rhombohedral perovskite LaCrO3: theory against experiment

Thermal expansion at 300 K. Experiment gives 9.5 10⁻⁶/K (rhombohedral, ceramic, above the 240-290 C phase transition) and 9.2 10⁻⁶/K (rhombohedral). Calculations give 7.7 10⁻⁶/K with r2SCAN+U.

Lattice constant c. Experiment gives 13.354 Å (diffraction). Calculations give 13.12 Å with PBEsol, 13.28 Å with r2SCAN and 13.31 Å with PBE.

Lattice constant a. Measurements give 5.53 Å (diffraction). Calculations give 5.558 Å with PBE, 5.478 Å with PBEsol and 5.534 Å with r2SCAN.